Benchmark for C12H12CuN10O6 (P-1)

Volume
- calculated, r2SCAN+rVV10: 9.78 Å³/atom
- expt.: 10.34 Å³/atom (173 K, diffraction)